Ga2AlN3(010) (space group Imm2), 4.7 Å thick film
functional: GGA-PBEsol
calculated smallest valence-to-conduction band gap at the same k-point: 1.784 eV
experimental value: Ga2AlN3 (alloy, P63mc): band gap = 4.09 eV (film, photoluminescence peak)

MgCdSTe (space group P3m1)
functional: HSE06@PBE
calculated smallest valence-to-conduction band gap at the same k-point: 1.398 eV

KAlF4, (100) film, film thickness ~7 Å, plane indexed on the ordered lattice, Cl replacing the outermost F atoms
functional: HSEsol
calculated smallest valence-to-conduction band gap at the same k-point: 6.533 eV

HfZrO4(100) (space group Pmmn), 3.6 Å thick film
functional: GGA-PBEsol
calculated smallest valence-to-conduction band gap at the same k-point: 3.719 eV

AlSe (space group C2/m)
functional: rev-vdW-DF2
calculated smallest valence-to-conduction band gap at the same k-point: 2.134 eV

SnHfO3 (space group R-3)
functional: HSE06@PBE
calculated smallest valence-to-conduction band gap at the same k-point: 4.125 eV

ZrSiC2(10-10) (space group P6_3mc), 8.5 Å thick film
functional: PBE0@PBE
calculated smallest valence-to-conduction band gap at the same k-point: 1.413 eV

In4AlP5 (space group R3m)
functional: r²SCAN
calculated smallest valence-to-conduction band gap at the same k-point: 1.228 eV
experimental value: Al0.2In0.8P (P63mc): band gap = 1.8 eV (nanostructure, 300 K, broad cathodoluminescence peak assigned to the shell)

Ta2O5(010) (space group Pmmn), 13.0 Å thick film
functional: GGA-PBEsol
calculated smallest valence-to-conduction band gap at the same k-point: 1.913 eV
experimental value: bulk Ta2O5 (Amm2): band gap = 4.0 eV (powder, diffuse reflectance)

Tl2BiSbSe4(010) (space group C2/m), 10.5 Å thick film
functional: HSE06
calculated smallest valence-to-conduction band gap at the same k-point: 0.226 eV

GeBiSbTe4 (space group R3m), sheet, 1 layer
functional: vdW-DF-cx
calculated smallest valence-to-conduction band gap at the same k-point: 0.623 eV
experimental value: bulk GeBiSbTe4 (trigonal, R-3m): band gap = 0.2 eV

CdAs (space group Pbca)
functional: r²SCAN
calculated smallest valence-to-conduction band gap at the same k-point: 0.547 eV